Simulation summary

Within DFT (PBEsol), TiAu3 (Pmmn) is found to have a calculated band gap of 0.00 eV.
Hf2InC (R-3m) (spin-orbit: if heavy) was studied in the Boltzmann equation for a metal (on r²SCAN's electron-phonon coupling, with PBEsol's spin-orbit correction), where its phonon-limited resistivity at 300 K equals 13.07 μΩ cm, its phonon-limited resistivity at 300 K along the best direction in r2SCAN, with any correction for spin-orbit coupling equals 9.51 μΩ cm, its ratio of the highest to the lowest resistivity by direction in r2SCAN, with any correction for spin-orbit coupling equals 5.50, its mean free path of electrons at 300 K in r2SCAN, with any correction for spin-orbit coupling equals 15.9 nm, its Drude lifetime of the electrons at 300 K in r2SCAN, with any correction for spin-orbit coupling equals 21.6 fs and its resistivity at 300 K of a square wire 8 nm wide in r2SCAN, with any correction for spin-orbit coupling equals 19.3 μΩ cm. Experiment gives Hf2InC (P63/mmc) a resistivity of 20 μΩ cm (polycrystal, 295 K).
Within r²SCAN+rVV10, SbTe(221) (Fm-3m) is found to have a work function of 4.44 eV.
YSiS (P31m) was studied in r2SCAN meta-GGA, where its volume equals 22.3 Å³/atom.
The (110) surface of NiZnAl4 (P4/mcc) (no spin) was studied in r2SCAN meta-GGA, where its surface energy equals 1.12 J/m2.
The (0001) surface of Co3Al2Ge2 (R-3m) (no spin) was studied in r2SCAN meta-GGA, where its work function equals 4.91 eV.
Within r²SCAN+rVV10, the (10-17) surface of MgB2N2 (R-3m) is found to have a surface energy of 0.87 J/m2.
Within r²SCAN+rVV10, Ta4SiAs3(001) (Pmm2) is found to have a surface energy of 2.33 J/m2.
Within Boltzmann equation in PET-MAD, on a structure that the potential relaxed and DFT didn't, with Y's mass set to 138.9, LaYZn2P2O2 (R3m) (temperature: 300, mass of: Y, mass: 138.9) is found to have a mean lattice thermal conductivity at 300 K by the Boltzmann equation in a learned potential, with one element's mass changed of 5.95 W/(m K), a lattice thermal conductivity in its best direction at 300 K by the Boltzmann equation in a learned potential, with one element's mass changed of 7.27 W/(m K), a lattice thermal conductivity in its worst direction at 300 K by the Boltzmann equation in a learned potential, with one element's mass changed of 3.31 W/(m K), a ratio of the best direction's lattice thermal conductivity to the worst's at 300 K by the Boltzmann equation in a learned potential, with one element's mass changed of 2.20, a mean lattice thermal conductivity with one isotope of each element at 300 K by the Boltzmann equation in a learned potential, with one element's mass changed of 6.08 W/(m K) and a mean width of the phonons, as a share of their frequency, at 300 K by the Boltzmann equation in a learned potential, with one element's mass changed of 2.19 %.
The (100) surface of FeAsSe (P21/c) (no spin) was studied in r2SCAN meta-GGA, where its work function equals 4.99 eV.
Within perturbation theory (r²SCAN), AlSbTe (Pnma) (temperature: 600, bands: hse06, carriers: electrons, doping: 19) is found to have an electronic permittivity, as AMSET was given it of 9.5.
Within r2SCAN meta-GGA, NiBe3 (P3m1) is found to have a volume of 8.2 Å³/atom.
Within r2SCAN meta-GGA, Na2AgAl4Si2 (P4/nmm) (spin-orbit: if heavy) is found to have a resistivity at 300 K of a square wire 8 nm wide in r2SCAN, with any correction for spin-orbit coupling of 38.6 μΩ cm.
Within r2SCAN meta-GGA, LaSm2Th4N7 (R-3m) is found to have a density of 10.13 g/cm³, an energy above competing phases of 6 meV/atom and a states at Fermi level of 0.29 per eV per atom.
TmAgGeTe3 (P3m1) was studied in r²SCAN+rVV10 (remark: 4f moments left out), where its net moment equals 0.00 μB/atom.
Within r2SCAN meta-GGA, Ba3SrSi4 (Pmm2) is found to have a width of the hyperbolic range of photon energy of 0.00 eV, a chroma C* of 6, a lightness L* of 68, a redness a* of 5, a yellowness b* of -3 and a least plasma energy over polarisations of 0.82 eV.
VOF3 (I41/a) was studied in r2SCAN meta-GGA, where its volume equals 12.9 Å³/atom. Experiment gives VOF3 (P21/c) a volume of 13.02 Å³/atom (183 K, diffraction).
iron(II) oxide (FeO) (C2/m) was studied in r2SCAN meta-GGA, where its shear modulus equals 41 GPa and its Young's modulus equals 114 GPa. As measured, FeO (cubic, Fm-3m) has a shear modulus of 46.8 GPa (single crystal, isotropic average, zero-pressure intercept of linear fit below 4.7 GPa, GHz ultrasonic interferometry).
Within r2SCAN meta-GGA, the (0001) surface of Li3Ag2Zn4 (P-3m1) is found to have a work function of 2.84 eV.
Within r²SCANh, Zn3Ge2As4P2H4 (I-42d) is found to have a volume of 18.2 Å³/atom.
Within r²SCAN with independent particles and HSE06's gap, where absorption reaches 1 per μm, Pb4Lu2O7 (P2_1) (remark: by direct transitions alone, 0.06 eV above the indirect gap) is found to have a photon energy at which absorption reaches 1 per μm of 3.12 eV.
Within r2SCAN meta-GGA, Y4Ni3Zn (Pmm2) is found to have an energy of formation of -0.36 eV/atom.
BaLaAg2O4 (P4/mmm) was studied in r2SCAN meta-GGA, where its energy of formation equals -1.91 eV/atom.
Tl4PbBi3 (P3m1) was studied in r2SCAN meta-GGA, where its volume equals 32.8 Å³/atom.
Within phonons alone in r²SCAN, at 300 K, Be15AlC8 (F-43m) (spin-orbit: if heavy) is found to have a phonon-limited resistivity at 300 K of 5.65 μΩ cm and a mean free path of electrons at 300 K in r2SCAN, with any correction for spin-orbit coupling of 51.5 nm.
Within r2SCAN meta-GGA, CsCl-type cobalt aluminide is found to have a bulk modulus of 177 GPa. In the lab, CoAl (Pm-3m) shows a bulk modulus of 162 GPa (CsCl type).
Within r2SCAN meta-GGA, Ba3Ir2O9(10-10) (P6_3/mmc) is found to have a surface energy of 0.64 J/m2.
Within r²SCAN+rVV10, LiAgGa2Se4(101) (I-4) is found to have a surface energy of 0.54 J/m2.
Al3Ge2As3 (R3m) was studied in HSE06 hybrid DFT, where its calculated band gap equals 1.48 eV.
Within r2SCAN meta-GGA, MgZn2O3 (Cmc2_1) (temperature: 300) is found to have a lattice thermal conductivity in its best direction at 300 K by the Boltzmann equation in r2SCAN of 30.26 W/(m K), a mean lattice thermal conductivity with one isotope of each element at 300 K by the Boltzmann equation in r2SCAN of 28.15 W/(m K), a share of the heat-carrying phonons' scattering that is by four-phonon collisions at 300 K by the Boltzmann equation in r2SCAN of 7.1 %, a free path beyond which half of the heat is carried at 300 K by the Boltzmann equation in r2SCAN of 133.5 nm, a lattice thermal conductivity along a at 300 K by the Boltzmann equation in r2SCAN of 24.80 W/(m K) and a lattice thermal conductivity along b at 300 K by the Boltzmann equation in r2SCAN of 24.40 W/(m K).
Sc5Ta2B12(116) (Immm) was studied in r2SCAN meta-GGA, where its surface energy equals 2.65 J/m2.
Within the Boltzmann equation for a metal (on r²SCAN's electron-phonon coupling, with PBEsol's spin-orbit correction), Ti2TaVC4 (I-4m2) (spin-orbit: if heavy) is found to have a phonon-limited resistivity at 300 K of 46.22 μΩ cm, a phonon-limited resistivity at 300 K along the best direction in r2SCAN, with any correction for spin-orbit coupling of 43.06 μΩ cm, a ratio of the highest to the lowest resistivity by direction in r2SCAN, with any correction for spin-orbit coupling of 1.26, a mean free path of electrons at 300 K in r2SCAN, with any correction for spin-orbit coupling of 3.4 nm, a Drude lifetime of the electrons at 300 K in r2SCAN, with any correction for spin-orbit coupling of 4.5 fs and a resistivity at 300 K of a square wire 8 nm wide in r2SCAN, with any correction for spin-orbit coupling of 51.0 μΩ cm.